Computed values

1. cubic Cs3Sb (space group Fm-3m), no spin: GGA-PBE average volume per atom 50.9 Å³/atom
2. CuF6Sr2 (space group Cmce): GGA-PBE average volume per atom 15.6 Å³/atom; vs experimental value: volume = 14.88 Å³/atom (diffraction)
3. ZnNiF4 (space group Cmmm), start: HSE06: DFT (HSE06) bandgap of the HSE06 calculation used as input to G0W0 5.72 eV
4. GaMgNiRh (space group F-43m): r²SCAN D_calc 8.00 g/cm^3, atomisation energy per atom 4.17 eV atom⁻¹, DOS at the Fermi level 0.47 per eV per atom